Calculated properties

Q: What does HSE06 hybrid DFT give for rhombohedral Au5Sn (#155)?
A: The calculated band gap is 0.00 eV.
Measurements on it find a band gap of 0 eV (a metal, no gap).

Task: estimate the HSE06+D3(BJ) result for monoclinic HfSnS4 (#12).
Answer: calculated band gap 0.91 eV

Q: What does HSE06 hybrid DFT give for cubic UCo4Sn (#216)?
A: The calculated band gap is 0.00 eV.

Task: estimate the HSE06 hybrid DFT result for TaAs (Pnma).
Answer: calculated band gap 0.00 eV

Q: What does HSE06 hybrid DFT give for rhombohedral ordered Ta1.5Nb1.5Te (#148) (2/2 superlattice)?
A: The calculated band gap is 0.00 eV.

Q: What does DFT (PBEsol) give for MgAlY6C2 (P4/mmm) (2 + 2 superlattice)?
A: The calculated band gap is 0.00 eV.

Q: What does mBJ give for monoclinic CuAgO3 (#5) (1/1 superlattice)?
A: The calculated band gap is 1.01 eV.

Q: What does DD-PBE0 give for orthorhombic NaAgCu2Zr2S6 (#38) (1/1 superlattice)?
A: The calculated band gap is 1.10 eV.

Task: estimate the r2SCAN+rVV10 result for orthorhombic NbNiGe (#62).
Answer: calculated band gap 0.00 eV

Q: What does MS1 give for a sheet of silicon disulfide (two monolayers in the same orientation, sulfur above sulfur)?
A: The calculated band gap is 1.98 eV.

Task: estimate the r2SCAN meta-GGA result for tetragonal CuScS2 (#122).
Answer: calculated band gap 1.30 eV
Experimentally, CuScS2 (P3m1) has a band gap of 2.05 eV (powder, diffuse reflection spectroscopy).

Q: What does HSE06 hybrid DFT give for In2NbVO8 (C2/m) (2 + 2 superlattice)?
A: The calculated band gap is 4.58 eV.

Q: What does HSE06 hybrid DFT give for tetragonal RuIrNi4Al2C (#99) (1/1 superlattice)?
A: The calculated band gap is 0.00 eV.

Task: estimate the DFT (PBEsol) result for tetragonal Sr4CuAuBi2 (#129) (2/2 superlattice).
Answer: calculated band gap 0.17 eV

Q: What does vdW-DF-cx give for trigonal Sn4S5Se2Te (#156)?
A: The calculated band gap is 0.00 eV.

Q: What does HSE06 hybrid DFT give for monoclinic NbAsP (#13) (2/2 superlattice)?
A: The calculated band gap is 0.00 eV.